According to r2SCAN, the beryllium scandium fluoride Be2ScF7 (Immm, no. 71) has an energy of formation of -3.76 eV per atom.
Measurements on HfTiO4 (orthorhombic alpha-PbO2 type, disordered, Pbcn) find a formation enthalpy of -2034 kJ/mol, or -3.513 eV/atom (powder, 298 K, oxide-melt solution calorimetry with tabulated oxide enthalpies). At the r2SCAN level, ordered Hf0.5Ti0.5O2 (C2/m, no. 12) shows an energy of formation of -3.53 eV per atom.
At the PBE level, FeNiAl2 intermetallic (Fm-3m, no. 225) shows a density of 5.85 g/cm³, an energy above competing phases of 20 meV/atom, a cohesive energy of 4.63 eV/atom and a states at Fermi level of 0.44 per eV per atom.
According to G₀W₀@r2SCAN, before the exciton, the cesium lead oxide Cs2PbO3 (Cmcm, no. 63) has a calculated band gap by G0W0, before the exciton of 3.43 eV.
According to r2SCAN, As1 Na1 O6 U1 (P312, no. 149) has a density of 5.91 g/cm³, an energy above competing phases of 210 meV/atom and a cohesive energy of 5.14 eV/atom.
Experiment gives PbO (α, tetragonal, P4/nmm) a formation enthalpy of -219 kJ/mol. At the optB86b-vdW level, the lead oxide PbO (Pmn2_1, no. 31) shows an energy of formation of -1.17 eV per atom.
According to r2SCAN+U, the sodium manganese chloride NaMnCl4 (Fdd2, no. 43) has a largest atomic moment of 3.77 μB, a magnetisation of 0.32 T and a lead of parallel spins over the best other order of 7 meV per magnetic atom.
At the r2SCAN+rVV10 level, ordered Rb0.5Li0.5ScS2 (R-3m, no. 166) shows a volume of 20.7 Å³ per atom.
According to r2SCAN, the lithium mercury oxide Li2HgO2 (R-3m, no. 166) has a calculated band gap of 2.49 eV.
Measurements on KOH(H2O) (phase not stated) find a formation enthalpy of -179.6 kcal/mol (298 K). At the r2SCAN+rVV10 level, KOH·H2O (Pmm2, no. 25) shows an energy of formation of -1.29 eV per atom.
At the r2SCAN level, SrCdSn intermetallic (P6_3mc, no. 186) shows a calculated band gap of 0.00 eV.
According to r2SCAN, Y3Pt2CuAl3 intermetallic (P-62m, no. 189) (spin-restricted) has a shear modulus of 45 GPa and a Young's modulus of 119 GPa.
At the r2SCAN level, CeGdPt (Pnma) shows a volume of 26.5 Å³ per atom.
At the r2SCAN+U level, LiFeWO4Cl (P21/m) shows a net moment of 0.00 μB per atom.
According to HSE06, the potassium copper zinc fluoride KCuZnF6 (F-43m, no. 216) has a volume of 13.4 Å³ per atom.
According to PBE, the molybdenum osmium silicide MoOsSi (Pnma, no. 62) (spin-restricted) has a calculated band gap of 0.00 eV.
Experimentally, CsCrCl3 (phase not stated) has an ordered moment of 3.2 μB (for Cr, neutron diffraction). According to r2SCAN+rVV10, the cesium chromium chloride CsCrCl3 (C222_1, no. 20) has a largest atomic moment of 3.43 μB, a magnetisation of 0.00 T and a lead of parallel spins over the best other order of -21 meV per magnetic atom.
At the r2SCAN+rVV10 level, Au2 Br2 Cl4 Re1 (P2_12_12, no. 18) shows a density of 6.49 g/cm³, an energy above competing phases of 48 meV/atom, a cohesive energy of 3.15 eV/atom and a states at Fermi level of 0.16 per eV per atom.
At the r2SCAN level, the silver beryllium fluoride AgBeF5 (P4/n, no. 85) shows a volume of 11.8 Å³ per atom.
According to r2SCAN, C2 Co1 K2 O6 (R-3m, no. 166) has a density of 3.24 g/cm³, an energy above competing phases of 8 meV/atom and a cohesive energy of 5.18 eV/atom.
At the HSE06 level, Be2CoO3 (Cmc21) shows a calculated least direct gap of 4.90 eV.
At the r2SCAN level, Ge1 Hf2 Sb3 (P-4m2, no. 115) shows a volume of 22.3 Å³ per atom.
At the r2SCAN level, the rubidium sodium scandium fluoride RbNa2ScF6 (P2_1, no. 4) shows a volume of 14.6 Å³ per atom.
In experiments on CsAgCl2 (Cmcm), the band gap is 4.17 eV (powder, UV-vis absorption). According to r2SCAN, the cesium silver chloride CsAgCl2 (P2/m, no. 10) has a calculated band gap of 3.29 eV.
At the r2SCAN level, the barium zirconium tin sulfide BaZr2SnS6 (Pmc2_1, no. 26) shows a calculated band gap of 1.08 eV.
At the r2SCAN level, MgNi2RuB2 (P6222) (no spin) shows an energy of formation of -0.33 eV per atom.
According to r2SCAN+rVV10, K2Tl8Se5 (P1) has a volume of 31.3 Å³ per atom.
According to HSE06, the sodium aluminum sulfide NaAlS2 (Pna2_1, no. 33) has a calculated least direct gap of 4.88 eV.
According to r2SCAN, the actinium niobium oxide AcNb4O6 (P4/mmm, no. 123) has a net moment of 0.00 μB per atom.
At the r2SCAN level, the lanthanum nickel copper arsenide LaNi3Cu2As3 (Cmcm, no. 63) shows a net moment of 0.00 μB per atom.
At the HSE06 level, YPaO4 (C2/m) shows a calculated band gap of 4.73 eV.
At the HSE06 level, B1 F4 In1 (I4_1/amd, no. 141) shows a calculated band gap of 4.99 eV.